Simulation summary

PdTiGe [P-62m] (-3% biaxial strain in the (0001) plane) was studied in SevenNet-0 (machine-learned potential), where its volume equals 15.6 Å³ per atom. In experiments on unstrained PdTiGe (P-62m), the volume is 15.52 Å³/atom (293 K, diffraction). bismuth antimonide [R3m] (+1.5% uniaxial strain along [0001]) was studied in DFT-PBEsol, where its volume equals 34.0 Å³ per atom. Fe3Mn [Pm-3m] (+1.5% biaxial strain in the (001) plane, other dimensions held) was studied in MACE-MPA-0 (machine-learned potential), where its lowest optical phonon at the zone centre (negative if imaginary) equals 132.3 cm⁻¹. Within PET-OMat-S+D3(BJ) (machine-learned potential), ordered GaTe0.5Se0.5 [Cm] is found to have a volume of 27.3 Å³ per atom. Within HSE06@PBE, defect chalcopyrite cadmium gallium telluride [I-4] (+1.5% uniaxial strain along [001], other dimensions held) is found to have a calculated band gap of 1.62 eV. Within DFT-r2SCAN, PtAl [R-3m] is found to have a volume of 14.8 Å³ per atom. ZrMoSe4 [P-6m2] (-2% biaxial strain in the (0001) plane) was studied in rev-vdW-DF2, where its lowest optical phonon at the zone centre (negative if imaginary) equals 20.19 cm⁻¹. Within SCAN, paraelectric lithium niobate (+3% uniaxial strain along [1-100]) is found to have a hole mass (harmonic mean over directions) of 0.800 m_e, an energy relative to the unstrained cell of 6.392 meV/atom and a uniaxial stress, positive in tension of 6.849 GPa. Within DFT-PBEsol, wurtzite lithium bromide (-4.5% uniaxial strain along [1-100], other dimensions held) (remark: without LO-TO splitting) is found to have a top optical phonon of 359 cm⁻¹. As measured, LiBr (Fm-3m) has a highest zone-centre phonon of 171 cm⁻¹ (film, 295 K, far-infrared transmission minimum). Within non-SCC DFTB (tight binding), BN [P-6m2] is found to have a volume of 7.7 Å³ per atom. In the lab, BN (F-43m) shows a volume of 5.91 Å³/atom (diffraction). CrLaKO3 [C2] (+2.4% biaxial strain in the (001) plane) was studied in DFT-r2SCAN, where its largest spin moment on one atom equals 2.675 μB. Within PET-OMAD-S (machine-learned potential), HfGeSiN4 [I2_12_12_1] is found to have an energy of formation of -0.95 eV per atom. α-potassium bifluoride (+1.5% uniaxial strain along [110]) was studied in HSE06+D3(BJ), where its calculated smallest direct gap equals 9.324 eV. Within DFT-PBEsol, ordered Hf0.5Ti0.5Mo0.5W0.5O4 [Pm] is found to have a net moment of 0.14 μB per atom. Within DFT-PBE, Ga2Al2BP5 [R3m] (-3% uniaxial strain along [11-20]) is found to have a lattice constant a of 3.764 Å, a lattice constant c of 46.76 Å, a density of 3.182 g/cm³, a mean distance to the nearest neighbour of 2.240 Å, a shortest distance from P to its first shell of neighbours of 1.976 Å and a longest distance from P to its first shell of neighbours of 2.374 Å. Within DFT-PBEsol, AlFeBi2Se6 [R3] is found to have a net moment of 0.47 μB per atom. Within GW (G0W0 from LDA), SrTiO3 [Pm-3m] (on the lattice of SrHfO3) is found to have a calculated smallest direct gap of 3.197 eV. In experiments on unstrained SrTiO3 (cubic perovskite, Pm-3m), the smallest direct gap is 3.75 eV (Γ-Γ). ordered Hf0.5Zr0.5O2 [Pc] was studied in DFT-PBE, where its hole mass (harmonic mean over directions) equals 1.820 m_e. Within WC, InGa2P2Sb [P3m1] (remark: doubtful: it includes the strain energy of another functional's geometry) is found to have an energy of formation of -0.12 eV per atom. ordered AlP0.5As0.5 [R3m] (-2.4% biaxial strain in the (0001) plane) was studied in DFT-PBEsol (remark: without LO-TO splitting), where its top optical phonon equals 434 cm⁻¹. Cu3Ag3Sn2 [P4mm] was studied in r²SCAN+rVV10, where its calculated band gap equals 0.00 eV. Within DFT (LDA), ordered InCl0.5I0.5 [Amm2] is found to have a volume of 29.9 Å³ per atom. Within optB88-vdW, CsRbSnI6 [F-43m] is found to have a bulk modulus of 16 GPa. Ni3CoHf2Si4 [C222] was studied in DFT-PBE, where its lattice constant a equals 5.292 Å, its lattice constant b equals 9.702 Å, its lattice constant c equals 5.290 Å, its density equals 8.611 g/cm³, its mean distance to the nearest neighbour equals 2.381 Å and its shortest distance from Ni to its first shell of neighbours equals 2.261 Å. Within DFT-r2SCAN, cubic perovskite strontium hafnate is found to have a volume of 13.8 Å³ per atom. zinc-blende GaBi [F-43m] (-1% biaxial strain in the (110) plane) was studied in RPBE, where its lowest optical phonon at the zone centre (negative if imaginary) equals 164.2 cm⁻¹. ordered Pb3Hg0.5Zn0.5Se4 [P2/m] (-1.2% biaxial strain in the (001) plane) was studied in DFT-PBE, where its volume equals 29.0 Å³ per atom. Within DFT (LDA), CoRu3 [Pmm2] is found to have a net moment of 0.00 μB per atom. Within DFT-HSE06, ordered Ge0.5Si0.5O2 [Cmmm] (+1.12% shear strain between [001] and [100]) is found to have a calculated band gap of 5.12 eV. Within DFT-PBEsol, Sr2BiNbO6 [Amm2] is found to have a bulk modulus of 40 GPa. Ta3Nb3Pb2 [R32] was studied in DFT-PBEsol, where its density of states within about 0.2 eV of the Fermi level equals 1.207 states/eV per atom. Within MACE-MPA-0+D3(BJ) (machine-learned potential), B4N3P [P-6m2] is found to have a bulk modulus of 160 GPa.